formula  symmetry  case  method  remark  result  measured
Hg2SSe2Zn  Cmc21, No. 36  -  MACE-MPA-0 (machine-learned potential)  -  volume 27 Å³ per atom  -
ordered Ga0.5Al0.5Se0.5S0.5  -  sheet, two layers, parallel, Se over S  r2SCAN+D3(BJ)  doubtful  electron affinity χ 3.3 eV  -
AlPd2Ti  P63/mmc, No. 194  -  DFT (r2SCAN)  -  heat of formation -0.7 eV/atom  -
CNZr6  P312, No. 149  -  DFT (r2SCAN)  -  DOS within ~0.4 eV of EF 0.742 states/eV per atom  -
ordered CaPd2Sn0.5Ge0.5Si  P4mm, No. 99  1 + 1 superlattice  hybrid DFT (HSE06)  -  heat of formation -0.8 eV/atom  -
galena (PbS)  Fm-3m, No. 225  -  r2SCANh  -  volume 27 Å³ per atom  volume 25.86 Å³/atom (120 K, diffraction)
Pb3S2Se2Sn  Pmm2, No. 25  1 + 1 superlattice  DFT-PBEsol  -  ω_max(Γ) of the simulation cell 196.1 cm-1  -
ZrSeHI  -  sheet, two layers, parallel, Se over Zr  HSE06+D3  -  calculated bandgap 0.9 eV  -
NiZn3  I4/mmm, No. 139  -  SCAN  doubtful: it includes the strain energy of another functional's geometry  heat of formation -0.2 eV/atom  -
ordered Zr0.5Ti0.5MoMgC  P3m1, No. 156  1 + 1 superlattice  HSE12  -  calculated bandgap 0.0 eV  -
1T-TaSe2  P-3m1  -  BEEF-vdW  -  bulk elastic modulus 20 GPa  TaSe2 (phase not stated): bulk modulus 44 GPa
InTi2  Cmcm, No. 63  -  DFT-PBEsol  -  volume 18 Å³ per atom  -